[HSE06 hybrid DFT] V₇Sn intermetallic (space group I4/mmm), (100) surface plane, film thickness 8.5 Å (remark: doubtful: it includes the strain energy of another functional's geometry): surface energy = 2.5 J/m2
[r2SCAN meta-GGA] TlKTeSe₄ (space group Cm), Te_Se⁰ (site 2 of 2), 28-atom cell, μ_i = μ_i(pure element): formation energy = 0.2 eV
[HSEsol] LaNiBi intermetallic (space group F-43m), (110) surface plane, film thickness 9.4 Å: electron affinity = 2.8 eV
[r2SCAN meta-GGA] TlMnCl3 (space group Pnma), (001) surface, 7.2 Å film: ionization energy = 5.9 eV
[SCAN+rVV10] In3Se2S (space group C2/m), I substituting for S, 1 in 6 (remark: doubtful: it includes the strain energy of another functional's geometry): substitution energy = 1.1 eV
[rigid-ion Morse (force field)] Zn₂SiO₄ (space group I-42d): volume = 11 Å³/atom; vs measured: Zn2SiO4 (R-3): volume 12.46 Å³/atom (diffraction)
[HSE06+D3] ZrHf₂S₄Se₂ (space group C2): volume = 24 Å³/atom
[HSEsol] Ti₂Ag intermetallic (space group I4/mmm), (100) surface plane, film thickness 5.8 Å: calculated band gap = 0.0 eV